{"formula": "Li2GaAlO4", "sg": "C2/m", "case": "(010) surface, 7.1 Å film", "xc": "r2SCAN+rVV10", "ionization energy [eV]": 6.10}
{"formula": "CNZr₂", "sg": "R-3m", "xc": "WC", "calculated band gap [eV]": 0.00}
{"formula": "NbRu₄TaTi₂", "sg": "R-3m", "case": "Nb-site Zr (Zr_Nb), 1 of 4 replaced", "xc": "r²SCAN", "substitution energy [eV]": -0.93}
{"formula": "CuF₄Na₂ (010)", "sg": "P2₁/c", "case": "13.8-Å-thick slab", "xc": "PBEsol", "electron affinity [eV]": 4.33}
{"formula": "Ga2Ge2O7", "sg": "C2/c", "case": "(001) surface, 4.6 Å film", "xc": "PBE", "electron affinity [eV]": 4.19}
{"formula": "Sb4S3Te3", "case": "Br substituting for S (5-fold site) in a sheet, 1 in 6", "xc": "r²SCAN", "remark": "doubtful", "work function [eV]": 4.17}
{"formula": "Co₄HfSi₄Zr", "sg": "C2/m", "xc": "PET-OMat-S (machine-learned potential)", "shear modulus (Hill average) [GPa]": 98.95, "Young's modulus (Hill average) [GPa]": 250.8, "Poisson's ratio (Hill average)": 0.268, "longitudinal speed of sound in a polycrystal [km/s]": 6.395, "transverse speed of sound in a polycrystal [km/s]": 3.603, "elastic Debye temperature [K]": 501.7}
{"formula": "ordered MgS₀.₅Se₀.₅", "sg": "I-4m2", "case": "neutral Mg self-interstitial (Mgᵢ), 32-atom supercell, referenced to the pure elements", "xc": "r²SCAN", "remark": "doubtful: it includes the strain energy of another functional's geometry", "defect formation energy [eV]": 3.80}
{"formula": "C15 Fe₂Lu", "xc": "PBE", "density of states within about 0.4 eV of the Fermi level [states/eV per atom]": 0.941, "spin polarisation near the Fermi level [%]": -9.98, "largest spin moment on one atom [μB]": 1.806, "experiment": "ordered moment = 1.7 μB (C15 cubic Laves, for Fe, neutron diffraction)"}
{"formula": "ordered Si₀.₅Ge₀.₅", "sg": "C2/m", "xc": "r²SCAN", "lattice constant a [Å]": 17.09, "lattice constant b [Å]": 3.925, "lattice constant c [Å]": 7.841}
{"formula": "Bi₄HfSb₂Sr", "sg": "P-4m2", "xc": "LDA", "calculated band gap [eV]": 0.00}
{"formula": "GeN₂Zn (010)", "sg": "P2₁/c", "case": "15.9-Å-thick slab", "xc": "PBEsol", "ionization energy [eV]": 5.87}
{"formula": "CsGaS₂-mC16 (001)", "case": "5.5-Å-thick slab", "xc": "PET-OMAD-S (machine-learned potential)", "surface energy [J/m2]": 0.38}
{"formula": "Hf₂S₆Zr", "sg": "C2/m", "xc": "PBE+D3(BJ)", "hole mass (harmonic mean over directions) [m_e]": 0.655}
{"formula": "As₂Ni₂Sr (101)", "sg": "I4/mmm", "case": "7.6-Å-thick slab", "xc": "RPBE", "work function [eV]": 4.09}
{"formula": "BiSbTe₃", "sg": "R3m", "xc": "PET-MAD-S 1.6 (machine-learned potential)", "remark": "doubtful: it includes the strain energy of another functional's geometry", "energy of formation [eV/atom]": -0.19}
{"formula": "MgHgS2", "sg": "R3m", "case": "(11-20) surface, 4.1 Å film", "xc": "PBEsol+D3(BJ)", "surface energy [J/m2]": 0.59}
{"formula": "CuFeI₄", "sg": "P2/m", "case": "two-dimensional structure, 2-layer stack", "xc": "rev-vdW-DF2", "mean distance to the nearest neighbour [Å]": 2.731, "height between the outermost atoms [Å]": 9.956, "mean spacing of the layers [Å]": 6.630}
{"formula": "ZrSe3", "sg": "P21/m", "xc": "r2SCAN+D3(BJ)", "mean spacing of the layers [Å]": 9.396}
{"formula": "Bi₂Se₃ (100)", "sg": "Pnma", "case": "11.7-Å-thick slab", "xc": "PBE", "ionization energy [eV]": 5.53}
{"formula": "MoP₄ (001)", "sg": "C2/c", "case": "10.8-Å-thick slab", "xc": "PBE", "remark": "doubtful: it includes the strain energy of another functional's geometry", "surface energy [J/m2]": 0.95}
{"formula": "wurtzite CdSe (11-20)", "case": "8.6-Å-thick slab", "xc": "PBEsol", "ionization energy [eV]": 5.84, "experiment": "CdSe (P63mc): ionisation energy = 6.65 eV"}
{"formula": "C₂TaTi", "sg": "R-3m", "case": "Ta-site vanadium, 1 of 7 replaced", "xc": "PBEsol", "density of states within about 0.4 eV of the Fermi level [states/eV per atom]": 0.313}
{"formula": "AlN (110)", "sg": "Fm-3m", "case": "5.7-Å-thick slab", "xc": "PBEsol", "surface energy [J/m2]": 3.35}